First-principles data

crystal, symmetry, system, method, calculated smallest direct gap [eV], measured
Rb2ZrCl2Br4, C2/m, -, hybrid DFT (HSE06), 4.058, -
SO3 (sulphur trioxide), "P21/c, no. 14", [001]–[010] shear strain: +3%, DD-RSH-CAM, 11.01, -
MgZn3O4, P-4m2, -, r2SCANh, 2.591, "Mg0.25Zn0.75O (alloy, wurtzite, P63mc): band gap = 3.8 eV (film, 300 K, optical absorption)"
4H-zinc sulphide, -, -, vdW-DF3-opt2, 1.984, band gap = 3.85 eV (4H)